{"formula": "MgPtCuIn", "sg": "F-43m", "xc": "r2SCAN", "lattice constant a [Å]": 6.378}
{"formula": "Ti3Zn2O", "sg": "P4132", "case": "aluminum substitutional on zinc, 1 in 8", "xc": "LDA", "density of states within about 0.4 eV of the Fermi level [states/eV per atom]": 0.813}
{"formula": "WRuNi2", "sg": "I-4m2", "xc": "PBEsol", "formation energy [eV/atom]": -0.06}
{"formula": "YTiIr2Al (100)", "sg": "I-4m2", "case": "6.0 Å film", "xc": "HSE06", "computed band gap [eV]": 0.00}
{"formula": "fergusonite LaNbO4", "xc": "DD-RSH-CAM", "computed widest gap near the Fermi level [eV]": 6.771, "computed gap between filled and empty levels [eV]": 6.771, "experiment": "band gap 4.35 eV (monoclinic fergusonite, powder, UV-vis diffuse reflectance)"}
{"formula": "AgCu2I4", "sg": "I-4", "case": "neutral silver vacancy, 35-atom cell, from the pure elements", "xc": "r²SCAN+SOC", "remark": "doubtful: it includes the strain energy of another functional's geometry", "formation energy [eV]": 0.70}
{"formula": "Ta2Nb3VN6", "sg": "P-6m2", "case": "lead substitutional on niobium (site 2 of 2), 1 in 12", "xc": "r²SCAN+SOC", "density of states within about 0.4 eV of the Fermi level [states/eV per atom]": 0.280}
{"formula": "TaCo2Ni", "sg": "R-3m", "xc": "LDA+SOC", "density of states within about 0.4 eV of the Fermi level [states/eV per atom]": 0.867}
{"formula": "CaBiO2Cl (001)", "sg": "P21/m", "case": "14.9 Å film", "xc": "SCAN+rVV10", "ionization potential [eV]": 5.09}
{"formula": "AuCl", "sg": "I41/amd", "case": "lead substitutional on gold, 1 in 16", "xc": "HLE16", "net spin moment of the cell [μB]": 0.998, "largest spin moment on one atom [μB]": 0.259}
{"formula": "scheelite-type CaMoO4", "sg": "I41/a", "xc": "DD-RSH-CAM", "computed widest gap near the Fermi level [eV]": 6.722, "computed gap between filled and empty levels [eV]": 6.722, "experiment": "band gap 4.5 eV (tetragonal scheelite, single crystal, optical absorption)"}
{"formula": "Ta7Mo", "sg": "Pmmm", "case": "neutral tantalum vacancy (site 4 of 5), 32-atom cell, Mo-rich", "xc": "r2SCAN", "formation energy [eV]": 3.69}